Computed values

Zn$_2$Cd$_3$Se$_3$S$_2$ (Cm, monoclinic) by DFT (PBEsol) -> volume 24 Å³ per atom
Ga$_3$NiPt$_4$Sr$_2$ (P-4m2, tetragonal), neutral point defect $\mathrm{Ni_{i}}$, cell size N$_{atoms}$ = 30 by DFT (PBEsol) -> density of states within about 0.4 eV of the Fermi level 0.560 states/eV per atom
ordered W$_{0.75}$Mo$_{0.25}$C, (100) surface slab, ~7 Å thick ({11-20} of the parent hexagonal lattice), outermost Mo replaced by V by DFT (r2SCAN) -> work function 4.6 eV
Pt$_8$Sr$_2$SbP$_{11}$ (P1, triclinic) by TPSS -> calculated band gap 0.2 eV
GaInBa$_2$O$_5$ (Ima2, orthorhombic), point defect $\mathrm{Cd_{Ga}}$, 1 out of 4 by optB86b-vdW (remark: doubtful: it includes the strain energy of another functional's geometry) -> substitution energy 4.1 eV
Ni$_2$Pt$_2$TiHf$_2$As$_4$ (Pm, monoclinic), point defect $\mathrm{Co_{Ni}}$ (9-fold site), 1 out of 6 by r2SCAN+rVV10 (remark: doubtful: it includes the strain energy of another functional's geometry) -> substitution energy 0.3 eV
PtIrBaS$_4$O$_2$ (C2, monoclinic) by SevenNet-0 (machine-learned potential) -> volume 21 Å³ per atom
Nb$_3$Br$_8$ (P-3m1, trigonal) by DFT (LDA) -> calculated band gap 0.0 eV; vs experimental value: Nb3Br8 (layer-dimerized low-temperature phase, R-3m): optical gap 0.37 eV (single crystal, FTIR transmission spectroscopy)
V$_2$BaF$_6$(11-20) (P-31m, trigonal), 8.3-Å-thick slab by HISS (remark: not the ground state) -> calculated band gap 3.7 eV
Ir$_2$Pu (Fd-3m, cubic), point defect $\mathrm{Hf_{Pu}}$, 1 out of 8 by DFT (PBEsol) -> density of states within about 0.4 eV of the Fermi level 2.006 states/eV per atom, spin polarisation near the Fermi level 66.99 %, net spin moment of the cell 33.62 μB, largest spin moment on one atom 4.748 μB
Cu$_7$Ag$_3$(101) (P4/mmm, tetragonal), 8.4-Å-thick slab by DFT (r2SCAN) -> density of states within about 0.2 eV of the Fermi level 0.306 states/eV per atom
Ga$_2$MnMg$_6$(10-10) (P-62m, hexagonal), 13.9-Å-thick slab by vdW-DF-cx (remark: not the ground state) -> work function 3.9 eV
Sn$_3$Nb$_2$Zr$_3$ (P6$_3$/mcm, hexagonal), point defect $\mathrm{In_{Sn}}$, 1 out of 12 by hybrid DFT (HSE06) -> substitution energy 0.6 eV
Zn$_5$Hf$_4$Sc (P4/mmm, tetragonal), point defect $\mathrm{W_{Sc}}$, 1 out of 4 by DFT (PBEsol) -> density of states within about 0.4 eV of the Fermi level 0.516 states/eV per atom
Zn$_2$Cd$_2$S$_3$Te (Pm, monoclinic) by TASK -> calculated widest gap near the Fermi level 2.111 eV, calculated gap between filled and empty levels 2.111 eV
CuSrF$_4$ (I4/mcm, tetragonal) by DFT (r2SCAN) -> largest spin moment on one atom 0.774 μB
Ba2Mg2ScBi4 (C2/m) by DFT (r2SCAN) -> shortest distance between two atoms 2.868 Å
AlGa$_2$Ca (Pnma, orthorhombic) by DFT (r2SCAN) -> formation energy -0.5 eV per atom
Au$_4$RhBa$_8$ (R-3m, rhombohedral), point defect $\mathrm{In_{Au}}$ (site 1 of 2), 1 out of 8 by DFT (PBEsol) -> substitution energy 1.0 eV
KTaN2 (I-42d), (110) surface, 4.1 Å film by r2SCAN+rVV10 -> ionization energy 3.8 eV
CoNbP (P31m, trigonal) by hybrid DFT (HSE06) -> density of states within about 0.4 eV of the Fermi level 0.474 states/eV per atom
Zn$_2$MgSeTe$_2$ (P3m1, trigonal), point defect $\mathrm{I_{Te}}$ (next to 3 Mg and 1 Zn), 1 out of 18 by DFT (r2SCAN) -> substitution energy 0.7 eV
GaIn$_3$P$_3$Sb (Amm2, orthorhombic) by DFT (LDA) -> calculated gap between filled and empty levels 0.035 eV
Hf3Ti2C5 (C2/m), Ta substituting for Ti, 1 in 6 by hybrid DFT (HSE06) -> density of states within about 0.4 eV of the Fermi level 0.111 states/eV per atom
Ni$_4$MgP$_2$(11-20) (R-3m, rhombohedral), 3.8-Å-thick slab by SOGGA (remark: doubtful: it includes the strain energy of another functional's geometry) -> surface energy 1.7 J/m²
NiPtRhW(100) (I-4m2, tetragonal), 7.6-Å-thick slab by MACE-MPA-0 (machine-learned potential) -> surface energy 2.5 J/m²
Ti$_3$Si (Pm-3n, cubic) by revTPSS -> density of states within about 0.4 eV of the Fermi level 1.420 states/eV per atom
Co6CuAg2Al6 (Fmmm) by DFT (r2SCAN) (remark: doubtful: it includes the strain energy of another functional's geometry) -> formation energy -0.2 eV per atom
ZnBa$_2$(101) (I4/mcm, tetragonal), 13.7-Å-thick slab by optPBE-vdW (remark: doubtful: it includes the strain energy of another functional's geometry) -> surface energy 0.4 J/m²
Ga2Al2BAs5 (R3m), neutral As interstitial, 40-atom cell by DFT (r2SCAN) -> calculated widest gap near the Fermi level 0.389 eV, calculated gap between filled and empty levels 0.000 eV
Cd$_3$Mg$_2$Se$_3$Te$_2$ (R3m, rhombohedral) by r2SCAN+rVV10 -> hole mass (harmonic mean over directions) 0.345 m_e
Pd$_3$Co$_3$Fe(010) (Imm2, orthorhombic), 7.1-Å-thick slab by DFT (r2SCAN) -> work function 4.5 eV